When ordered Sn0.2Ge0.4Si0.4 (space group R3m, No. 160) (-1.2% (0001) biaxial strain) is calculated with WC, the calculated band gap is 0.00 eV.
We ran PBEsol on thortveitite-type indium pyrosilicate (-1.2% [100] uniaxial strain) and found that its effective mass of electrons is 0.35 m_0.
When In3Sb (space group Pmm2, No. 25) (-3.6% (100) biaxial strain) is calculated with PBEsol (remark: doubtful), the density of states within about 0.2 eV of the Fermi energy is 0.552 states/eV per atom, the mean Fermi speed is 8.135 10⁵ m/s and the strain energy Es is 16.77 meV per atom.
When Cr4V2Si5 (space group Ibam, No. 72) is calculated with PBE, the maximum atom-resolved spin moment is 0.510 μB.
We ran LAK on PbZrO3 (space group Amm2) (+0.8% biaxial strain in the (001) plane) and found that its average volume per atom is 15.3 Å3/atom. When unstrained PbZrO3 (Amm2) is measured, the volume is 14.36 Å³/atom (diffraction).
When HfMoO5 (space group Pm, No. 6) (-3% (001) biaxial strain) is calculated with PBE, the hole conductivity effective mass (directional harmonic mean) is 1.976 m_0, the strain energy Es is 18.11 meV per atom and the average in-plane stress (tensile positive) is -6.881 GPa.
When MnFe2Pt2Ni7 (space group Pmmm) is calculated with PBE, the density of states within about 0.4 eV of the Fermi energy is 0.874 states/eV per atom, the spin polarization near EF is -36.61 % and the maximum atom-resolved spin moment is 3.517 μB.
When ordered Al0.5In0.5GaO3 (space group P-3m1, No. 164) is calculated with HSEsol, the calculated band gap is 3.80 eV.
We ran PBE on lutetium orthoniobate (space group P-4m2, No. 115) (at 7.5 GPa) and found that its average volume per atom is 11.0 Å3/atom.
We ran GW (G₀W₀@PBEsol) on Hf2N2S (space group Immm, No. 71) and found that its calculated min. direct gap is 2.987 eV.
When SrScFeMnO6 (space group R3, No. 146) is calculated with PBE, the theoretical density is 4.942 g cm⁻³, the average nearest-neighbor distance is 2.019 Å, the lattice parameter a is 5.396 Å, the unit-cell edge length c is 13.56 Å and the average Sc-site bond length (6 nearest neighbors) is 2.168 Å.
When ordered W0.5Mo0.5O3 (space group P21/m, No. 11) is calculated with HSE06, the calculated band gap is 2.28 eV.
We ran rev-vdW-DF2 on ordered W0.25Mo0.75Se0.25Te1.75 (space group Pm, No. 6) and found that its average volume per atom is 25.1 Å3/atom.
When ordered Cd0.5Zn0.5Te (space group P3m1, No. 156) (+0.5% (0001) biaxial strain) is calculated with bond-order (force field), the average volume per atom is 30.9 Å3/atom.
When LiCo2Sn (space group Fm-3m, No. 225) (constrained to the LiPd2Sn lattice) is calculated with LDA (remark: doubtful: the average over energy may be far from the value at the Fermi level itself, and can even change the other way), the density of states within about 0.2 eV of the Fermi energy is 1.248 states/eV per atom.
We ran revTPSS on L12 Pt3Ga (space group Pm-3m, No. 221) (uniaxially strained by +4.5% along [001], zero transverse strain) (remark: doubtful) and found that its strain energy Es is 30.65 meV per atom.
When Fe5ZnO8 (space group F-43m, No. 216) (-0.5% [111] uniaxial strain) is calculated with PBEsol (remark: not the ground state), the lattice parameter a is 8.070 Å, the theoretical density is 5.974 g cm⁻³, the average nearest-neighbor distance is 1.913 Å, the shortest O–neighbor distance in the first coordination shell is 1.900 Å, the longest center-to-vertex distance in the O coordination polyhedron is 1.938 Å and the avg. transverse strain εT is 0.206 %.
We ran PBEsol on NbWO4 (space group Cmmm, No. 65) and found that its formation energy per atom is -2.26 eV/atom.
We ran PW91 on RbAgCl2 (space group P-3m1) and found that its hole conductivity effective mass (directional harmonic mean) is 1.610 m_0, its single-crystal elastic constant C11 is 35.65 GPa, its single-crystal elastic constant C12 is 22.76 GPa, its single-crystal elastic constant C13 is 20.09 GPa and its single-crystal elastic constant C33 is 52.87 GPa.
When Rb2CuSbCl6 (space group P-3m1, No. 164) is calculated with PBEsol, the lattice parameter a is 7.173 Å, the unit-cell edge length c is 6.064 Å, the theoretical density is 3.496 g cm⁻³ and the average nearest-neighbor distance is 2.756 Å.
We ran GW (G₀W₀@PBE) on GeSiO4 (space group P21/c) and found that its calculated band gap is 5.02 eV.
We ran LDA on cupric telluride (space group P63/mmc, No. 194) and found that its density of states within about 0.2 eV of the Fermi energy is 0.477 states/eV per atom and its mean Fermi speed is 7.627 10⁵ m/s.
When ordered Ge0.25Si0.75 (space group P2/m, No. 10) is calculated with r2SCAN (remark: without LO-TO splitting), the maximum zone-center phonon frequency (no LO-TO splitting) is 503 cm-1. Experimentally, Ge0.25Si0.75 (diamond-type random alloy, Fd-3m) has a highest zone-centre phonon of 502 cm⁻¹ (film, 300 K, Raman scattering).
When Al3As2Sb (space group P3m1, No. 156) (-4.5% (11-20) biaxial strain, out-of-plane dimension fixed) is calculated with PBE0@PBE, the calculated min. direct gap is 2.154 eV.